DFT results

1. HfTiC(11$\bar{2}$0) surface [R3m, #160], 4.7 Å thick film: LDA WF 3.57 eV
2. YPbPS, (110) slab, slab thickness of about 12 Å, indexed in the ordered cell, Y atoms nearest the surface replaced with In: revPBE WF 4.33 eV
3. TaMo(010) surface [Cmmm, #65], 14.0 Å thick film: PBE WF 4.63 eV
4. NbSSe [R3m, #160], free-standing 2D crystal, 3 monolayers: PBE (remark: doubtful) WF 5.87 eV
5. HfZrVSe6, sheet: MS2 WF 5.82 eV
6. Pt$_2$Al$_3$(10$\bar{1}$0) surface [P$\bar{3}$m1, #164], 3.6 Å thick film: PBEsol WF 4.63 eV
7. Ni2GeSi [Pmn21], (010) surface, 15.8 Å film: PBE WF 4.37 eV
8. Ga$_2$AuBi$_3$(11$\bar{2}$0) surface [P6/mmm, #191], 5.4 Å thick film: PBEsol WF 3.99 eV
9. Hf$_2$CN(010) surface [C2/m, #12], 4.9 Å thick film: r²SCAN WF 3.41 eV
10. orthorhombic WTe$_2$, free-standing 2D crystal, 1-layer slab: optB88-vdW WF 4.45 eV [measured: WTe2 (Pmn21): work function = 4.9 eV ((001) face, laser ARPES)]
11. ordered RhSi$_{0.5}$Ge$_{0.5}$(010) surface [Pmc2$_1$, #26], 19.3 Å thick film: r²SCAN WF 4.54 eV
12. FeSi-type CoSi(001) surface, 8.9 Å thick film: PW91 WF 4.56 eV [measured: CoSi (P213): work function = 4.87 eV (polycrystal)]
13. tetragonal FeTe [P4/nmm, #129], free-standing 2D crystal, 1-layer slab: rev-vdW-DF2 WF 4.43 eV [measured: FeTe (P4/nmm): work function = 4.43 eV (film, 10 layers, (001) face, UPS)]
14. ordered Ge$_{1.5}$Si$_{1.5}$C(11$\bar{2}$0) surface [P3m1, #156], 8.4 Å thick film: PBEsol WF 4.47 eV
15. La$_3$Sc, (0001) slab, thickness: approx. 8 Å: LDA WF 3.40 eV
16. ordered Ta$_{0.5}$Nb$_{0.5}$C(11$\bar{2}$0) surface [P$\bar{6}$m2, #187], 3.7 Å thick film: LDA WF 4.22 eV